Computed values

rev-vdW-DF2 run on H3PO4 (space group #8) finished: volume = 9.2 Å³ per atom [lab value: H3PO4 (P212121): volume 9.15 Å³/atom (295 K, diffraction)]
vdW-DF run on Li2CaMgF6 (space group #146) finished: volume = 12.2 Å³ per atom
r²SCAN run on Bi2YS4Cl (space group #12) finished: volume = 24.8 Å³ per atom
HSE06+D3(BJ) run on Nb2Re2S7Te (space group #6) finished: volume = 17.8 Å³ per atom
GFN1-xTB (tight binding) run on 1T-NbS2, -2.4% [1-100] uniaxial strain finished: volume = 15.1 Å³ per atom
r²SCAN run on La4FeCuCo2Ge8 (space group #8), -1.5% (001) biaxial strain finished: volume = 19.1 Å³ per atom
MACE-MPA-0 (machine-learned potential) run on CrNb4 (space group #87) finished: volume = 16.8 Å³ per atom
GGA-PBEsol run on HfCoSi (space group #62), +1% (010) biaxial strain finished: volume = 14.2 Å³ per atom
GFN1-xTB (tight binding) run on Cu7Cd (space group #225), +1.5% [001] uniaxial strain finished: volume = 14.5 Å³ per atom
r²SCAN run on Ag12Ga3Au (space group Fmm2) finished: volume = 17.0 Å³ per atom
SevenNet-0 (machine-learned potential) run on Rh3Ni3Ru2Al8 (space group #123), +1% (001) biaxial strain finished: volume = 13.2 Å³ per atom
HSE06 run on Ba4SiGe3 (space group Cm), +1.6% uniaxial strain along [010] finished: volume = 33.0 Å³ per atom
SevenNet-0 (machine-learned potential) run on thortveitite (Sc2Si2O7) (space group C2/m) finished: volume = 11.8 Å³ per atom [lab value: volume 11.47 Å³/atom (diffraction)]
r2SCAN-L run on CrGa (space group Pm-3m) finished: volume = 14.4 Å³ per atom [lab value: CrGa (R-3m): volume 13.78 Å³/atom (diffraction)]
rev-vdW-DF2 run on TiMo2S8 (space group C2/m) finished: volume = 20.8 Å³ per atom
GGA-PBEsol run on Mg3S2Se (space group #8) finished: volume = 23.7 Å³ per atom
AM05 run on KNaPH (space group P3m1), +1.5% uniaxial strain along [11-20] finished: volume = 23.2 Å³ per atom
r2SCANh run on α-Mg2V2O7, -3% [010] uniaxial strain finished: volume = 11.5 Å³ per atom [lab value: unstrained Mg2V2O7 (P21/c): volume 11.74 Å³/atom (diffraction)]
MS-B86bl run on Li3VSSe3 (space group #160) finished: volume = 30.2 Å³ per atom
vdW-DF3-opt1 run on C4H3F2N (space group #61), under 3 GPa pressure finished: volume = 8.5 Å³ per atom [lab value: C4H3F2N (Pbca) at ambient pressure: volume 10.40 Å³/atom (120 K, diffraction)]
SCAN+rVV10 run on Sn2TiSe6 (space group #162) finished: volume = 25.3 Å³ per atom
r²SCAN run on PbNiC2O6 (space group R-3m), at 7.5 GPa finished: volume = 10.7 Å³ per atom
GGA-PBEsol run on Sc4RhLi2Ga (space group #166) finished: volume = 17.9 Å³ per atom
GGA-PBEsol run on MgLu3Rh3Cu2 (space group #38), +1.6% (001) biaxial strain finished: volume = 17.8 Å³ per atom
r²SCAN run on PbTiO3 (space group #11) finished: volume = 15.3 Å³ per atom [lab value: PbTiO3 (P4mm): volume 12.66 Å³/atom (90 K, diffraction)]
r2SCAN+D3(BJ) run on C4O2Se4 (space group #14), under 1.5 GPa pressure finished: volume = 17.3 Å³ per atom
r²SCAN run on SbGaO2Se (space group #99), +0.75% (001) biaxial strain finished: volume = 16.7 Å³ per atom
r²SCAN run on HgZn4S3Se2 (space group #44), -2.4% (100) biaxial strain finished: volume = 21.4 Å³ per atom
vdW-DF run on NaSnH (space group P21/m) finished: volume = 23.5 Å³ per atom
GFN1-xTB (tight binding) run on Ge3Si2C (space group #8), under 12 GPa pressure finished: volume = 17.0 Å³ per atom
MACE-MPA-0 (machine-learned potential) run on MoCo2PtSi5 (space group Cm) finished: volume = 14.6 Å³ per atom
GGA-PBEsol run on MgPdPtGe2 (space group #119) finished: volume = 17.8 Å³ per atom